Simulation summary

With PBEsol, we obtain for the (010) Bi₂Sb₂Se₃Te₃ surface (Cm) (6.3 Å slab) a computed lowest direct bandgap of 0.274 eV.
With HSEsol, we obtain for HfO₂ (Pca2₁) a computed lowest direct bandgap of 6.226 eV. When HfO2 (monoclinic, P21/c) is measured, the smallest direct gap is 5.61 eV (powder, 300 K, diffuse reflectance).
Calculations on the (001) surface of Li2HOI (Pnma) (13.2 Å film) with HSE06 yield a computed lowest direct bandgap of 4.772 eV.
Calculations on the (001) rock salt ZnO surface (14.9 Å slab) with PBE yield a computed lowest direct bandgap of 2.301 eV. As measured, bulk ZnO (P63mc) has a band gap of 3.2 eV (300 K).
Calculations on the (100) surface of orthorhombic Bi2Se3 (Pnma) (11.7 Å film) with HSE06@PBE yield a computed lowest direct bandgap of 1.609 eV. Experimentally, bulk Bi2Se3 (R-3m) has a band gap of 0.3 eV (298 K).
With HSE06, we obtain for PtO (P4₂/mmc) a computed lowest direct bandgap of 0.996 eV.
With PBE0@PBE, we obtain for the (101̄0) wurtzite CdS surface (P6₃mc) (18.1 Å slab) a computed lowest direct bandgap of 2.878 eV. As measured, bulk CdS (hexagonal, P63mc) has a band gap of 2.42 eV.
With PBEsol, we obtain for the (100) CdZnO₂ surface (Pmn2₁) (10.2 Å slab) a computed lowest direct bandgap of 0.691 eV.
With HSE06@PBE, we obtain for orthorhombic tridymite (SiO₂) (C222₁) a computed lowest direct bandgap of 7.295 eV. When SiO2 (P42/mnm) is measured, the optical gap is 8.75 eV (single crystal, 290 K, optical absorption threshold).
Calculations on the (11-20) surface of YAl3N4 (P3m1) (8.2 Å film) with HSE06 yield a computed lowest direct bandgap of 3.155 eV.
With LDA, we obtain for the (100) surface of Sc5AlN6 (C2/m) (6.7 Å film) a computed lowest direct bandgap of 0.360 eV.
With HSE06@PBE, we obtain for AlGa5As6 (Cm) a computed lowest direct bandgap of 1.057 eV.